Calculated properties

* B5P3AsSb (R3m), Ge_P defect (site 3 of 3), site fraction 1/12: DFT-HSE06 calculated largest spacing between adjacent energy levels near the Fermi level 0.984 eV, calculated gap between the highest occupied and lowest unoccupied levels 0.000 eV
* ordered In0.125Al0.875P0.375As0.625 (Cm), V_As^× defect (site 3 of 5), 48-atom simulation cell: r²SCAN+D3(BJ) calculated largest spacing between adjacent energy levels near the Fermi level 0.677 eV, calculated gap between the highest occupied and lowest unoccupied levels 0.405 eV
* YInAl4N6 (Cm), Ge substituting for Al (site 1 of 2), 1 in 12: DFT-r2SCAN calculated largest spacing between adjacent energy levels near the Fermi level 2.733 eV, calculated gap between the highest occupied and lowest unoccupied levels 0.000 eV
* In4S3Se3 (Cm), Cl substituting for Se (site 2 of 3), 1 in 9: DFT (LDA) calculated largest spacing between adjacent energy levels near the Fermi level 0.446 eV, calculated gap between the highest occupied and lowest unoccupied levels 0.000 eV
* CrScS3 (R-3): DSH calculated largest spacing between adjacent energy levels near the Fermi level 1.912 eV, calculated gap between the highest occupied and lowest unoccupied levels 1.912 eV, max. atomic spin moment ms 3.156 μB
* Sr2Sb2O2S3 (C2/m), Sb_i^× defect, 27-atom simulation cell: AM05 (remark: doubtful: the moment doesn't fit the electron count, so bands are partly filled on this k-mesh) calculated largest spacing between adjacent energy levels near the Fermi level 0.396 eV, calculated gap between the highest occupied and lowest unoccupied levels 0.000 eV [measured: undoped Sr2Sb2O2S3 (P21/c): band gap = 2.44 eV (powder, diffuse reflectance)]
* BaKSb (P31m), Ba_i^× defect, 27-atom simulation cell: DD-r²SCANH (remark: doubtful: a hybrid seldom loses a moment, so this one has probably kept a false state from its start) calculated largest spacing between adjacent energy levels near the Fermi level 0.841 eV, net magnetic moment of the simulation cell (spin only) 0.000 μB, max. atomic spin moment ms 0.026 μB
* CrGaB2O6 (R-3): LAK calculated largest spacing between adjacent energy levels near the Fermi level 3.434 eV, calculated gap between the highest occupied and lowest unoccupied levels 3.434 eV
* WTe2, Se_Te defect in a sheet, 4.17% Se doping: HISS+SOC calculated largest spacing between adjacent energy levels near the Fermi level 1.292 eV, calculated gap between the highest occupied and lowest unoccupied levels 1.292 eV
* ordered Mg0.75Hg0.25S (Cmmm), V_Mg^× defect (site 2 of 2), 32-atom simulation cell: MS0 calculated largest spacing between adjacent energy levels near the Fermi level 1.130 eV, calculated gap between the highest occupied and lowest unoccupied levels 0.000 eV
* black ZnP2, Bi_P defect (site 1 of 4), site fraction 1/32: DFT-HSE06 (remark: doubtful: the cell isn't fully relaxed) calculated largest spacing between adjacent energy levels near the Fermi level 1.053 eV, calculated gap between the highest occupied and lowest unoccupied levels 1.053 eV [measured: undoped ZnP2 (beta, monoclinic, P21/c): band gap = 1.6 eV (exciton optical spectroscopy)]
* VO3 (C2/m): HSE12s (remark: doubtful: a hybrid seldom loses a moment, so this one has probably kept a false state from its start) calculated largest spacing between adjacent energy levels near the Fermi level 2.075 eV, calculated gap between the highest occupied and lowest unoccupied levels 2.075 eV, max. atomic spin moment ms 0.002 μB
* SnIn2SrO6 (R3), Rb_Sr defect, site fraction 1/4: optB88-vdW calculated largest spacing between adjacent energy levels near the Fermi level 1.128 eV, calculated gap between the highest occupied and lowest unoccupied levels 0.000 eV
* beta-Si3N4: AK13 calculated largest spacing between adjacent energy levels near the Fermi level 5.535 eV, calculated gap between the highest occupied and lowest unoccupied levels 5.535 eV [measured: Si3N4 (amorphous): band gap = 5.0 eV (stoichiometric)]
* Al5InP2As4 (P3m1): DFT-PBEsol calculated largest spacing between adjacent energy levels near the Fermi level 0.618 eV, calculated gap between the highest occupied and lowest unoccupied levels 0.618 eV
* RbCl2F (P4/mmm), Li_i^× defect, 32-atom simulation cell: DFT-PBEsol (remark: doubtful) calculated largest spacing between adjacent energy levels near the Fermi level 0.844 eV
* ZnBa2Si2SO6 (P1), near pair: DFT-r2SCAN calculated largest spacing between adjacent energy levels near the Fermi level 3.995 eV, calculated gap between the highest occupied and lowest unoccupied levels 3.995 eV
* zircon-type VBiO4, Ag_Bi defect, site fraction 1/8: r²SCAN-L calculated largest spacing between adjacent energy levels near the Fermi level 2.197 eV, calculated gap between the highest occupied and lowest unoccupied levels 0.504 eV
* K₂ScTlCl₆ (No. 146), Rb replacing K (site 1 of 2), 1 in 8: DSH calculated largest spacing between adjacent energy levels near the Fermi level 7.105 eV, calculated gap between the highest occupied and lowest unoccupied levels 7.105 eV
* Sr3Hf3HO8 (I4/mcm), middle pair: DFT-r2SCAN (remark: doubtful: the cell's symmetry or starting geometry may have kept it from a lower structure) calculated largest spacing between adjacent energy levels near the Fermi level 4.056 eV, calculated gap between the highest occupied and lowest unoccupied levels 0.000 eV
* velikite (SnHgCu2S4), Ti_Sn defect, site fraction 1/4: DFT-r2SCAN calculated largest spacing between adjacent energy levels near the Fermi level 0.353 eV, calculated gap between the highest occupied and lowest unoccupied levels 0.353 eV [measured: undoped SnHgCu2S4 (I-42m): optical gap = 0.9 eV (at an unstated temperature)]
* ordered CdSnP0.5Sb1.5 (C2), Pb_Sn defect, site fraction 1/8: HISS calculated largest spacing between adjacent energy levels near the Fermi level 0.380 eV, calculated gap between the highest occupied and lowest unoccupied levels 0.380 eV
* KSn2Se4 (P1), Te substituting for Se (site 2 of 5), 1 in 16: DFT-HSE06 calculated largest spacing between adjacent energy levels near the Fermi level 1.939 eV, calculated gap between the highest occupied and lowest unoccupied levels 1.939 eV
* Fr4TeO5 (I4), vanadium-on-Te substitution, site fraction 1/4: DFT-PBEsol (remark: doubtful: the cell isn't fully relaxed) calculated largest spacing between adjacent energy levels near the Fermi level 1.024 eV, calculated gap between the highest occupied and lowest unoccupied levels 0.582 eV
* TaCl3Br (Immm): HSE06+D3(BJ) calculated largest spacing between adjacent energy levels near the Fermi level 2.132 eV, calculated gap between the highest occupied and lowest unoccupied levels 2.132 eV
* Sc6ZnSnN8 (P-42m), Y substituting for Sc (site 2 of 3), 1 in 12: DD-PBE0 calculated largest spacing between adjacent energy levels near the Fermi level 2.554 eV, calculated gap between the highest occupied and lowest unoccupied levels 2.554 eV
* InHg2CuS4 (Pmn21), Pb_Cu defect, site fraction 1/4: DFT-HSE06 calculated largest spacing between adjacent energy levels near the Fermi level 0.935 eV, calculated gap between the highest occupied and lowest unoccupied levels 0.000 eV
* ordered CdSiP1.5As0.5 (C2), Sn_Si defect, 25% Sn doping: DFT-HSE06 calculated largest spacing between adjacent energy levels near the Fermi level 1.881 eV, calculated gap between the highest occupied and lowest unoccupied levels 1.881 eV
* NbVO5 (Pnma): GW (G₀W₀@r²SCAN) calculated largest spacing between adjacent energy levels near the Fermi level 3.458 eV, calculated gap between the highest occupied and lowest unoccupied levels 3.458 eV
* Pb7SnS6Se2 (P-1), Ge substituting for Pb (next to 5 S and 1 Se), 1 in 14: DFT-HSE06 (remark: doubtful: the cells may differ in a second way, such as a distortion that only some of them made, so their differences needn't come from the stated change) calculated largest spacing between adjacent energy levels near the Fermi level 1.036 eV, calculated gap between the highest occupied and lowest unoccupied levels 1.036 eV
* AuNa2Sb (Cmcm), P_Sb defect, site fraction 1/8: HLE16 calculated largest spacing between adjacent energy levels near the Fermi level 1.304 eV, calculated gap between the highest occupied and lowest unoccupied levels 1.304 eV
* ordered Hf0.5Zr0.5S2, V_Hf^× defect in a sheet, 24-atom simulation cell: DFT-HSE06 calculated largest spacing between adjacent energy levels near the Fermi level 2.057 eV, calculated gap between the highest occupied and lowest unoccupied levels 2.057 eV